{"compound": "Zr2RuGa3", "space_group": "P63/mmc", "method": "r2SCAN", "bulk modulus [GPa]": 151}
{"compound": "La3Ir3Si2", "space_group": "Pnma", "method": "r2SCAN", "bulk modulus [GPa]": 88}
{"compound": "Zn2GeS4", "space_group": "I-4", "method": "r²SCAN+rVV10", "bulk modulus [GPa]": 54}
{"compound": "CuCd2InSe4", "space_group": "I-42m", "method": "r2SCAN", "bulk modulus [GPa]": 56}
{"compound": "InGa2Sb3", "space_group": "Cc", "method": "r2SCAN", "bulk modulus [GPa]": 50}
{"compound": "TbVO4", "space_group": "I41/amd", "method": "r2SCAN", "bulk modulus [GPa]": 143, "observed": "bulk modulus = 122 GPa (zircon, powder, 300 K, high-pressure synchrotron XRD)"}
{"compound": "BaAg6Ge2", "space_group": "P4/mmm", "method": "r²SCAN+rVV10", "bulk modulus [GPa]": 79}
{"compound": "LaTh3N4", "space_group": "Cmmm", "method": "r2SCAN", "bulk modulus [GPa]": 170}
{"compound": "FeCo3Al2", "space_group": "P4/mmm", "method": "r2SCAN", "bulk modulus [GPa]": 189}
{"compound": "Sc2Cu5Al5", "space_group": "P-6m2", "method": "r2SCAN", "bulk modulus [GPa]": 113}
{"compound": "ScSi2", "space_group": "Cmcm", "method": "r2SCAN", "bulk modulus [GPa]": 93}
{"compound": "scheelite-type calcium selenate", "method": "r2SCAN", "bulk modulus [GPa]": 88}
{"compound": "MgCd3Te4", "space_group": "Amm2", "method": "r²SCAN+rVV10", "bulk modulus [GPa]": 42}
{"compound": "epsilon-Fe3Ge", "method": "r2SCAN", "bulk modulus [GPa]": 141}
{"compound": "B20 rhodium germanide", "space_group": "P2_13", "method": "r2SCAN", "bulk modulus [GPa]": 97}
{"compound": "ScAsO3", "space_group": "R3m", "method": "r2SCAN", "bulk modulus [GPa]": 93}
{"compound": "Zr3Sn4Sb2", "space_group": "C222", "method": "r2SCAN", "bulk modulus [GPa]": 97}
{"compound": "β-ditantalum hydride", "method": "r2SCAN", "bulk modulus [GPa]": 214}
{"compound": "CdAl4As4S", "space_group": "Imm2", "method": "r2SCAN", "bulk modulus [GPa]": 72}
{"compound": "CaPbTe2", "space_group": "R-3m", "method": "r2SCAN", "bulk modulus [GPa]": 41}
{"compound": "CaAg2S2", "space_group": "P-3m1", "method": "r2SCAN", "bulk modulus [GPa]": 66}
{"compound": "MgAg5Hg2", "space_group": "Pbam", "method": "r²SCAN+rVV10", "bulk modulus [GPa]": 95}
{"compound": "Bi2Cu(SeO3)4", "space_group": "P2_1/c", "method": "r2SCAN", "bulk modulus [GPa]": 41}
{"compound": "Hf3GaN", "space_group": "Cmcm", "method": "r²SCAN+rVV10", "bulk modulus [GPa]": 174}